First-principles data

We ran SevenNet-0 (machine-learned potential) on tetragonal LaFeAl2O6 (No. 123) (remark: not the ground state; without LO-TO splitting) and found that its maximum zone-center phonon frequency (no LO-TO splitting) is 935 cm^-1.
We ran PET-OMat-S (machine-learned potential) on orthorhombic TaMnZn (No. 40) (remark: without LO-TO splitting) and found that its maximum zone-center phonon frequency (no LO-TO splitting) is 364 cm^-1.
We ran rev-vdW-DF2 on rhombohedral ScInN2 (No. 166) (remark: without LO-TO splitting) and found that its maximum zone-center phonon frequency (no LO-TO splitting) is 575 cm^-1.
We ran r2SCAN meta-GGA on a nanosheet of MoS2 (-1.2% biaxial strain in its plane) (remark: without LO-TO splitting) and found that its maximum zone-center phonon frequency (no LO-TO splitting) is 475 cm^-1.
When trigonal W2SSeTe2 (No. 156) (+3% biaxial strain in the (0001) plane) is calculated with DFT-LDA (remark: without LO-TO splitting), the maximum zone-center phonon frequency (no LO-TO splitting) is 371 cm^-1.
We ran MACE-MPA-0 (machine-learned potential) on orthorhombic ScCuOSe (No. 25) (on the lattice of ScCuOTe) (remark: doubtful: it relaxed to a cell whose proportions differ from the given one's by over 8%; without LO-TO splitting) and found that its maximum zone-center phonon frequency (no LO-TO splitting) is 362 cm^-1.
We ran MACE-MPA-0 (machine-learned potential) on K2ScTa2O8 (P4/mmm) (remark: without LO-TO splitting) and found that its maximum zone-center phonon frequency (no LO-TO splitting) is 837 cm^-1.
When α-quartz SiO2 (No. 152) (-1.5% biaxial strain in the (0001) plane) is calculated with Vashishta (force field) (remark: without LO-TO splitting), the maximum zone-center phonon frequency (no LO-TO splitting) is 593 cm^-1. In the lab, unstrained SiO2 (P3221) shows a highest zone-centre phonon of 1157 cm⁻¹ (1.5 K, infrared reflectivity fit).
When trigonal HfSSe (No. 156) (+1% biaxial strain in the (0001) plane, other dimensions held) is calculated with MACE-MPA-0+D3(BJ) (machine-learned potential) (remark: without LO-TO splitting), the maximum zone-center phonon frequency (no LO-TO splitting) is 300 cm^-1.
We ran DFT (PBEsol) on B2 LaZn (-3% biaxial strain in the (111) plane) (remark: without LO-TO splitting) and found that its maximum zone-center phonon frequency (no LO-TO splitting) is 142 cm^-1.
When trigonal HfTa2CN2 (No. 156) is calculated with SevenNet-0 (machine-learned potential) (remark: without LO-TO splitting), the maximum zone-center phonon frequency (no LO-TO splitting) is 514 cm^-1.
When rhombohedral Ca2NI (No. 166) is calculated with DFT (PBE) (remark: without LO-TO splitting), the maximum zone-center phonon frequency (no LO-TO splitting) is 367 cm^-1.
We ran PET-OMAD-S (machine-learned potential) on hexagonal-diamond Ge (-0.75% uniaxial strain along [11-20]) (remark: without LO-TO splitting) and found that its maximum zone-center phonon frequency (no LO-TO splitting) is 287 cm^-1. When unstrained Ge (4-layer polytype, P63/mmc) is measured, the highest zone-centre phonon is 299 cm⁻¹ (powder, Raman).
We ran DFT (PBEsol) on Hg2SeTe (R3m) (remark: without LO-TO splitting) and found that its maximum zone-center phonon frequency (no LO-TO splitting) is 160 cm^-1.
When PtS (P42/mmc) (+0.75% biaxial strain in the (001) plane) is calculated with DFT (PBEsol) (remark: without LO-TO splitting), the maximum zone-center phonon frequency (no LO-TO splitting) is 475 cm^-1.
When tetragonal MoMnN (No. 119) is calculated with MACE-MPA-0 (machine-learned potential) (remark: without LO-TO splitting), the maximum zone-center phonon frequency (no LO-TO splitting) is 586 cm^-1.
When rhombohedral CsBiF6 (No. 148) (-0.5% biaxial strain in the (0001) plane) is calculated with DFT (PBE) (remark: without LO-TO splitting), the maximum zone-center phonon frequency (no LO-TO splitting) is 512 cm^-1.
When trigonal Cu2InGaO4 (No. 164) is calculated with DFT (PBE) (remark: without LO-TO splitting), the maximum zone-center phonon frequency (no LO-TO splitting) is 692 cm^-1.
We ran PET-MAD-S 1.6 (machine-learned potential) on monoclinic ZrSi3Ge4 (No. 8) (remark: without LO-TO splitting) and found that its maximum zone-center phonon frequency (no LO-TO splitting) is 401 cm^-1.
We ran DFT (PBEsol) on InGa2As2Sb (Imm2) (+2% biaxial strain in the (001) plane) (remark: without LO-TO splitting) and found that its maximum zone-center phonon frequency (no LO-TO splitting) is 248 cm^-1.
When rhombohedral LiSbOS (No. 160) is calculated with vdW-DF-C09 (remark: without LO-TO splitting), the maximum zone-center phonon frequency (no LO-TO splitting) is 355 cm^-1.
We ran DFT (PBE) on CdPbS2 (P4/mmm) (remark: without LO-TO splitting) and found that its maximum zone-center phonon frequency (no LO-TO splitting) is 175 cm^-1.
We ran SevenNet-l3i5 (machine-learned potential) on hexagonal CdIn2SiO6 (No. 187) (remark: without LO-TO splitting) and found that its maximum zone-center phonon frequency (no LO-TO splitting) is 1014 cm^-1.
When rutile SnO2 (No. 136) (+1.5% uniaxial strain along [100], other dimensions held) is calculated with DFT (PBE) (remark: without LO-TO splitting), the maximum zone-center phonon frequency (no LO-TO splitting) is 668 cm^-1. In the lab, unstrained SnO2 (rutile, P42/mnm) shows a highest zone-centre phonon of 779.2 cm⁻¹ (powder, Raman).
When AlBN2 (P-4m2) (+2% biaxial strain in the (110) plane, other dimensions held) is calculated with DFT (PBEsol) (remark: without LO-TO splitting), the maximum zone-center phonon frequency (no LO-TO splitting) is 907 cm^-1.
When antifluorite Li2Se (No. 225) (+1.5% biaxial strain in the (110) plane) is calculated with DFT (PBE) (remark: without LO-TO splitting), the maximum zone-center phonon frequency (no LO-TO splitting) is 334 cm^-1.
We ran SevenNet-0 (machine-learned potential) on cubic As2Pb2O7 (No. 227) (remark: without LO-TO splitting) and found that its maximum zone-center phonon frequency (no LO-TO splitting) is 481 cm^-1.
We ran r2SCAN meta-GGA on L10 CoNi (No. 123) (at 10 GPa) (remark: without LO-TO splitting) and found that its maximum zone-center phonon frequency (no LO-TO splitting) is 301 cm^-1.
When monoclinic Lu2AlGaO6 (No. 8) is calculated with MACE-MPA-0 (machine-learned potential) (remark: without LO-TO splitting), the maximum zone-center phonon frequency (no LO-TO splitting) is 725 cm^-1.
When cubic SrMg (No. 221) (at 4 GPa) is calculated with DFT-LDA (remark: without LO-TO splitting), the maximum zone-center phonon frequency (no LO-TO splitting) is 217 cm^-1.
We ran DFT-LDA on tetragonal AlInSb2 (No. 115) (+1.5% uniaxial strain along [001], other dimensions held) (remark: without LO-TO splitting) and found that its maximum zone-center phonon frequency (no LO-TO splitting) is 309 cm^-1.
We ran r2SCAN meta-GGA on rock salt VH (No. 225) (remark: without LO-TO splitting) and found that its maximum zone-center phonon frequency (no LO-TO splitting) is 1059 cm^-1.